DFT results

Experimentally, unstrained SnO2 (P42/mnm) has a volume of 11.91 Å³/atom (diffraction). At the HISS level, rutile tin dioxide (under biaxial strain of +1.5% in the (100) plane) shows a volume per atom of 11.9 Å³ per atom.
At the HSE level, Ta$_{5}$Pt [Cmmm] shows a theoretical energy band gap of 0.00 eV.
According to r²SCAN, Y$_{3}$O [P6$_{3}$22] (in the Sc$_{3}$O lattice) (remark: doubtful) has an ab-plane electron-phonon resistivity at 300 K of 144.7 μΩ·cm, a phonon-limited resistivity along the c axis at 300 K of 50.35 μΩ·cm, an electron-phonon coupling strength λ of 1.046 and an electron mean free path λ (300 K) of 1.347 nm.
According to DFT-LDA, Mg$_{2}$SO [Cmmm] has a volume per atom of 16.8 Å³ per atom.
At the PBEsol+DMFT level, CsPdBr$_{3}$ [C2/m] (under biaxial strain of +1.5% in the (100) plane) shows a largest local d moment surviving at long times in the paramagnet of 0.000 μB and an instantaneous d-shell moment (maximum over sites) of 0.800 μB.
At the HISS+SOC level, Mo$_{3}$RhPt$_{2}$ [P4/mmm] shows a near-Fermi-level density of states (DOS, window half-width ≈ 0.2 eV) of 0.433 states/eV per atom.
At the r2SCAN+D3(BJ)-ATM level, BaPdZn$_{2}$Si [I4mm] shows a volume per atom of 20.3 Å³ per atom.
At the DFT-LDA level, Y3ScO [Pm-3m] shows a theoretical energy band gap of 0.00 eV.
According to SCAN0, NaCaLaBr6 [P3] (-2.25% biaxial strain in the (11-20) plane) has a theoretical lowest direct bandgap of 5.945 eV.
At the r²SCAN level, ordered Mg$_{0.5}$Hg$_{0.5}$Te [P-4m2] (under biaxial strain of +0.5% in the (001) plane) shows a lowest zone-center optical phonon frequency (negative if imaginary) of 31.63 cm⁻¹.
According to r²SCAN, Pt$_{5}$Al [Cmmm] (remark: without LO-TO splitting) has an ω$_{max}$(Γ) of 245 cm⁻¹.
At the HSE level, Ni$_{6}$GeAs [P4/mmm] (in the Ni$_{6}$SnAs lattice) shows a near-Fermi-level density of states (DOS, window half-width ≈ 0.2 eV) of 0.368 states/eV per atom.
At the r²SCAN level, Ti$_{2}$Sn [I4/mmm] shows a cell parameter a of 3.471 angstrom, a cell parameter along the c axis of 9.076 angstrom, a crystallographic density D$_{x}$ of 6.513 g/cm^3 and a mean nearest-neighbour (NN) spacing of 2.867 angstrom.
At the r²SCAN level, La2CoGe [R3m] shows a crystallographic density D$_{x}$ of 5.774 g/cm^3, a mean nearest-neighbour (NN) spacing of 2.725 angstrom, a cell parameter a of 4.202 angstrom, a cell parameter along the c axis of 23.10 angstrom and a mean Ge-site bond distance (CN = 3) of 2.426 angstrom.
As measured, unstrained AgGaTe2 (chalcopyrite, I-42d) has a band gap of 1.32 eV (300 K). According to HSE, chalcopyrite silver gallium telluride (uniaxial strain ε = -1.5% along [110]) has a theoretical lowest direct bandgap of 1.215 eV, a strain energy E$_{s}$ of 1.113 meV/atom and a uniaxial normal stress (compression negative) of -0.770 GPa.
At the GGA-PBEsol level, SrLaPt$_{2}$P$_{2}$ [P-3m1] shows a volume per atom of 21.0 Å³ per atom.